Computed values

Compound & Symmetry & Case & Functional & Remark & Result & expt. \\
\hline
TaNbSb2 & Imm2, no. 44 & - & GGA-PBEsol & - & E_f -0.11 eV per atom & - \\
Cd2SnSiO6 & R3, no. 146 & - & HSE & - & computed smallest direct gap 3.412 eV & - \\
TaWSe2Te2 & P3m1 & +1% biaxial strain in the (0001) plane & rev-vdW-DF2 & - & atomic volume 24.1 Å3/atom & - \\
LaCo2As2 & I4/mmm, no. 139 & ε_biax = +3% in the (001) plane & SevenNet-0 (machine-learned potential) & - & atomic volume 17.5 Å3/atom & unstrained LaCo2As2 (I4/mmm): volume 17.21 Å³/atom (298 K, diffraction) \\
RuCo2NiSi8 & Cm, no. 8 & +4.5% shear, axes [001] and [010] & SevenNet-0 (machine-learned potential) & doubtful: it relaxed to a cell whose proportions differ from the given one's by over 8% & elastic strain energy 1.833 meV atom⁻¹; shear stress component 1.001 GPa & - \\
SnGeS2 & Pmn21 & +5.4% shear strain between [001] and [100] & GLLB-SC & doubtful: the k-points may have missed a band edge, or a crossing of bands & computed energy gap 1.40 eV & - \\
InGaPAs & R3m & +1.5% biaxial strain in the (0001) plane & GFN1-xTB (tight binding) & - & wavenumber of the lowest-lying optical phonon at the Brillouin zone centre (negative if imaginary) 37.98 1/cm & - \\
Ni4SiGe3 & Pm, no. 6 & - & GGA-PBEsol & - & cell length a 5.279 Å; cell length b 3.406 Å; c 5.695 Å; volumetric mass density 7.796 g/cm3; ⟨dNN⟩ 2.309 Å; cell angle beta (conventional cell) 90.03 degrees & - \\
monoclinic Na2CO3 & - & ε_biax = +3% in the (010) plane & GLLB-SC & doubtful & hole conductivity effective mass (directional harmonic mean) 3.658 mₑ & - \\
VS2 & - & atomically thin sheet & r²SCAN & - & E_vac − EF 5.60 eV & - \\
HfZrO4 & P-4m2 & +2% uniaxial strain along [110] & GGA-PBEsol & doubtful & hole conductivity effective mass (directional harmonic mean) 1.476 mₑ & - \\
BaCuRuAs2 & I-4m2, no. 119 & under uniaxial strain of +2% in the [001] direction & SevenNet-0 (machine-learned potential) & - & atomic volume 21.8 Å3/atom & - \\